Calculations on D022 Ni3V (under biaxial strain of +1.5% in the (001) plane) with DFT-LDA yield a computed band gap of 0.00 eV. With DFT (r2SCAN), we obtain for BaSbAsO6 (space group No. 149) a lowest Γ-point phonon frequency excluding acoustic modes (imaginary reported as negative) of 93.96 cm^-1. With TASK, we obtain for ZrTaAlC (space group Cm) a near-Fermi-level density of states (DOS, window half-width ≈ 0.4 eV) of 0.304 states/eV per atom. With hybrid DFT (HSE06), we obtain for Mg3Cd3S5Te (space group No. 156) a computed Eg^dir of 1.048 eV. With DFT (r2SCAN), we obtain for VZrN2 (space group No. 51) a heat of formation of -1.42 eV/atom. Calculations on NiRh5 (space group No. 123) (uniaxial [001] strain of -1%) with hybrid DFT (HSE06) yield a lowest Γ-point phonon frequency excluding acoustic modes (imaginary reported as negative) of 101.4 cm^-1. Calculations on Sn3Si2C3 (space group No. 42) with vdW-DF2 yield a volume per atom of 20.3 A^3/atom. With hybrid DFT (HSE06), we obtain for Ta3Si4 (space group No. 139) a heat of formation of -0.40 eV/atom. Calculations on Y2SrO4 (space group No. 227) with DFT (PBEsol) yield a mean high-frequency relative permittivity of 3.796, a direction-averaged n(0) of 1.948 and a birefringence (ne − no) of 0.000. Calculations on CS2 (space group Cmce) with rev-vdW-DF2 yield a volume per atom of 25.1 A^3/atom. With MS-PBEl, we obtain for ZnBaSi (space group No. 194) a heat of formation of -0.35 eV/atom. Calculations on CrAl (space group Pm-3m) with MACE-MPA-0 (machine-learned potential) (remark: not the ground state) yield a volume per atom of 14.1 A^3/atom. Calculations on CoMn2CrTa2 (space group No. 12) with DFT (PBEsol) yield a heat of formation of -0.24 eV/atom. With DFT (PBEsol), we obtain for In2CdZnLi2Se6 (space group No. 1) (remark: doubtful) an εs of 9.9. Calculations on AlB2N3 (space group Cm) (at 10 GPa) with DFT-LDA yield a volume per atom of 8.0 A^3/atom. With DFT (PBEsol), we obtain for AlIn4Sb3As2 (space group No. 44) an elastic-constant Debye temperature TD of 224.7 K. With HSEsol+SOC, we obtain for IrRu (space group C2/m) a near-Fermi-level density of states (DOS, window half-width ≈ 0.4 eV) of 0.724 states/eV per atom and a ΔE_mix vs. P63/mmc Ru and P63/mmc Ir of -89.74 meV/atom. With DFT (r2SCAN), we obtain for orthorhombic BeSiN2 (space group Pna21) (+1.6% biaxial strain in the (001) plane) a volume per atom of 8.6 A^3/atom. Measurements on unstrained BeSiN2 (Pna21) find a volume of 8.36 Å³/atom (diffraction). Calculations on PbB2HfSe6 (space group No. 148) with DD-r2SCANH yield a computed band gap of 1.99 eV. With r2SCAN+SOC, we obtain for TiTa2V3C6 (space group No. 99) a computed band gap of 0.00 eV. With hybrid DFT (HSE06), we obtain for ZnCdMg2Te4 (space group No. 38) a computed Eg^dir of 2.270 eV. With PET-OMAD-S (machine-learned potential), we obtain for Al3CuRhPt (space group No. 139) (remark: doubtful: it relaxed to a cell whose proportions differ from the given one's by over 8%) a heat of formation of -0.74 eV/atom. Calculations on BiLi2Rb4Sb (space group No. 38) (uniaxial [001] strain of -3%) with DFT (PBEsol) (remark: without LO-TO splitting) yield a highest Γ-point phonon frequency of 435 cm^-1. Calculations on HfSc2N (space group No. 71) (under biaxial strain of -1.2% in the (001) plane) with DFT (r2SCAN) yield a near-Fermi-level density of states (DOS, window half-width ≈ 0.2 eV) of 0.741 states/eV per atom, an average electron speed at the Fermi level of 2.886 10⁵ m/s, an E_strain of 4.698 meV/atom and an average in-plane normal stress (+ tensile, − compressive) of -3.490 GPa.